Simulation summary

Mn2PdGaN [P4/mmm] by MS-PBEl (remark: not the ground state; doubtful: it relaxed to a cell whose proportions differ from the given one's by over 8%) -> net magnetization 1.39 μ_B/atom
Pt3Co7Fe2 [Cm], (001) plane strained biaxially by -2% by PBEsol -> a 12.94 Å, b-axis lattice constant 2.564 Å, lattice parameter c 8.416 Å, crystal density 13.20 g cm⁻³, average distance from each atom to its closest neighbor 2.417 Å, minimum first-shell distance around Co 2.357 Å
Sn2GeSi5 [Amm2] by PBEsol (remark: without LO-TO splitting) -> highest optical phonon frequency at Γ 443 cm-1
VAg3Sc3Te8 [R-3m], 3 GPa by PBEsol -> net magnetization 0.11 μ_B/atom
AuLaCaSSe2 [Cmcm] by PBEsol -> modulus of rigidity (Hill average) 23.69 GPa, Young's modulus (Voigt–Reuss–Hill average) 62.30 GPa, Poisson's ratio (Voigt–Reuss–Hill average) 0.315, aggregate compressional wave velocity VP 3.656 km/s, speed of sound (shear waves, polycrystal) 1.900 km/s
SnNb7 [I4/mmm] by HISS -> volume 18.3 Å³/atom
tetragonal bismuth oxybromide, -4.5% biaxial (001) strain at constant perpendicular cell length by mTASK -> electron band mass 0.38 m0
niobium diarsenide [C2/m], (100) plane strained biaxially by -1% by LC-ωPBE (remark: doubtful) -> theoretical minimum direct energy gap 2.668 eV
InSiTe3 [C2/m] by HSE06+D3(BJ) -> theoretical minimum direct energy gap 1.198 eV
Pd2NiLa3Mg3 [P-62m] by HSE06 -> electronic density of states near the Fermi level (within about 0.2 eV) 0.614 states/eV per atom
AlH3 [R-3c], at 15 GPa by WC -> theoretical minimum direct energy gap 3.412 eV; vs measured: AlH3 (R-3c) at ambient pressure: optical gap = 3.72 eV (powder, UV-vis diffuse reflectance absorption edge)
RhIr2Fe [I-4m2] by HSE06 -> theoretical band gap 0.00 eV
AlGa2B2N5 [R3m], 9 GPa by vdW-DF3-opt2 -> hole conductivity effective mass (directional harmonic mean) 0.740 m0
RhSrO6Br [P312] by SevenNet-0+D3(BJ) (machine-learned potential) -> bulk elastic modulus 80 GPa
Ge3Si3C8 [R3m] by HSE06 -> theoretical band gap 1.48 eV
H2CdF4 [C2/m] by PBEsol -> electron band mass 0.49 m0
silver indium telluride [P21] by SevenNet-l3i5 (machine-learned potential) -> bulk elastic modulus 34 GPa; vs measured: AgInTe2 (I-42d): bulk modulus = 34.01 GPa (powder)
GaSc2YC [P4/mmm] by r2SCAN-L -> theoretical band gap 0.00 eV
Ni4SrBa3O8 [Imm2] by rigid-ion Morse (force field) (remark: doubtful: it relaxed to a cell whose proportions differ from the given one's by over 8%) -> volume 16.8 Å³/atom
Ru4RhHf5 [P4/mmm], (001) plane strained biaxially by +1% by r²SCAN -> mean biaxial stress (tension positive) 4.279 GPa
NiTaB [Cmcm], 8 GPa by r²SCAN -> volume 10.7 Å³/atom
TiSeO [P31] by r²SCAN -> crystal density 3.284 g cm⁻³, average distance from each atom to its closest neighbor 2.000 Å, a 6.202 Å, lattice parameter c 6.504 Å, average nearest-neighbor distance at the 2-coordinate Ti site 1.805 Å
BaLa2MgS5 [I4/mcm], +2% uniaxial strain along [110], other dimensions held by PBEsol -> electron band mass 0.47 m0
RhCuAl2 [P4/mmm] by PET-OMat-S (machine-learned potential) -> modulus of rigidity (Hill average) 54.13 GPa, Young's modulus (Voigt–Reuss–Hill average) 144.6 GPa, C11 177.8 GPa, C12 128.0 GPa, C13 133.2 GPa, C33 176.4 GPa
Ga2In6N [Fm-3m], lattice parameters set to Sc6Ga2N values by PBEsol -> bulk elastic modulus 123 GPa
Zn3PbSSe3 [Pmm2] by PET-MAD-S 1.6 (machine-learned potential) -> volume 25.2 Å³/atom
PbAs2O6 [P-31m] by r²SCAN -> electron band mass 0.37 m0
SrPtCuZn [R3m] by vdW-DF3-opt1 -> E_form -0.49 eV atom⁻¹
orthorhombic SnTi3 by OFR2 -> volume 17.5 Å³/atom
Ga2In3N5 [C2/m] by PBEsol -> theoretical band gap 0.45 eV
Gd2BaSe3 [C2/m], (100) plane strained biaxially by +1.6% by MACE-MPA-0 (machine-learned potential) -> strain energy per atom 4.164 meV/atom, mean biaxial stress (tension positive) 1.457 GPa
Ga2Zn2N2SO [Pm] by PBEsol -> a 5.522 Å, b-axis lattice constant 3.276 Å, lattice parameter c 5.885 Å, crystal density 5.403 g cm⁻³, average distance from each atom to its closest neighbor 1.980 Å, conventional unit cell angle β 91.47 degrees